formula; symmetry; system; expt.; method; remark; result
MgAg2In; Fm-3m; -; -; PBE; -; mean atomic volume 19.4 Å3/atom
SrPbTi2O6; P4/mmm; -; -; revTPSS; doubtful; effective mass of electrons 0.63 m_0
hexagonal Na6PBi; P-6m2; +2.25% isotropic strain within the (0001) plane; -; PET-OMAD-S (machine-learned potential); -; softest optical mode frequency at q = 0 (negative if unstable) 52.41 1/cm
CsCl-type CuY; -; -; bulk modulus = 70.5 GPa (single crystal, from single-crystal elastic constants); PET-OMAD-S (machine-learned potential); -; bulk modulus K 72 GPa
CuGaW2O8; P2; +1% biaxial strain in the (010) plane; -; PBE; -; "distance from Ga to its farthest first-shell neighbor 2.071 Å; strain perpendicular to the (010) plane -0.983 %"
TiZrSe2Te2; -; sheet, on the lattice of HfZrSe2Te2; -; PBE; -; "average nearest-neighbor distance 2.689 Å; thickness t measured between outermost atomic centres 3.276 Å; mean bond length between the Ti site and its 6 nearest neighbours 2.718 Å"
tetragonal InAlPI; P4mm; -; -; LDA; -; theoretical E_g 0.00 eV
cubic ordered AlSb0.75As0.25; P-43m; -; -; PBEsol; -; softest optical mode frequency at q = 0 (negative if unstable) 64.30 1/cm